{"formula": "ZrCd2", "sg": "I4/mmm", "case": "+3% biaxial strain in the (001) plane, other dimensions held", "xc": "PBEsol", "lowest Γ-point phonon frequency excluding acoustic modes (imaginary reported as negative) [cm-1]": 87.28}
{"formula": "FePtNi3", "sg": "I4mm", "case": "+1% biaxial strain in the (001) plane", "xc": "PET-OMat-S (machine-learned potential)", "cell volume per atom [A^3/atom]": 12.2}
{"formula": "Pd₄Co₂Fe", "sg": "R-3m, No. 166", "xc": "PET-OMat-S (machine-learned potential)", "stiffness matrix element C44 [GPa]": 60.98}
{"formula": "Ni₄PdCoFe₂", "sg": "Pmmm, No. 47", "case": "-2.25% uniaxial strain along [010]", "xc": "PBE", "magnetization M [μB/atom]": 1.28}
{"formula": "fct PtCo", "xc": "vdW-DF-C09", "cell volume per atom [A^3/atom]": 13.0, "experiment": "volume = 13.34 Å³/atom (diffraction)"}
{"formula": "ordered Zn₀.₂₅Cd₀.₇₅O", "sg": "P-43m, No. 215", "xc": "PBE", "a-axis length [angstrom]": 5.011, "ρ [g/cm³]": 6.159, "mean NN distance [angstrom]": 2.094, "shortest Zn–neighbor distance in the first coordination shell [angstrom]": 2.014, "longest Zn bond length in the first coordination shell [angstrom]": 2.014}
{"formula": "NbW2Mo", "sg": "Pmmm", "case": "-1.5% biaxial strain in the (001) plane", "xc": "PBE", "average DOS within approximately ±0.2 eV of the Fermi level [states/eV per atom]": 0.436, "avg. Fermi velocity v_F [10⁵ m/s]": 7.435, "mean biaxial stress (tension positive) [GPa]": -7.029}
{"formula": "TaNbCN", "sg": "Cm", "case": "Cm order with 62% unlike pairs", "xc": "PW91", "remark": "doubtful: it includes the strain energy of another functional's geometry", "formation energy [eV/atom]": -0.87}
{"formula": "chalcopyrite silver aluminum selenide", "xc": "PET-MAD-S 1.6 (machine-learned potential)", "cell volume per atom [A^3/atom]": 24.6, "experiment": "volume = 23.83 Å³/atom (diffraction)"}
{"formula": "Zr₂CN", "sg": "R-3m, No. 166", "case": "+2% biaxial strain in the (0001) plane", "xc": "r2SCAN", "a-axis length [angstrom]": 3.354, "cell parameter along the c axis [angstrom]": 15.95, "ρ [g/cm³]": 6.684, "mean NN distance [angstrom]": 2.345, "shortest Zr–neighbor distance in the first coordination shell [angstrom]": 2.341, "longest Zr bond length in the first coordination shell [angstrom]": 2.356}
{"formula": "WZ indium phosphide", "xc": "PBE", "a-axis length [angstrom]": 4.206, "cell parameter along the c axis [angstrom]": 6.901, "ρ [g/cm³]": 4.580, "mean NN distance [angstrom]": 2.577, "experiment": "InP (P63mc): a = 4.142, c = 6.801 Å (nanostructure, X-ray diffraction); InP (cubic, F-43m): density = 4.81 g/cm³ (300 K)"}
{"formula": "CGeSi14", "sg": "P-4m2", "xc": "r2SCAN", "calculated band-gap energy [eV]": 0.30}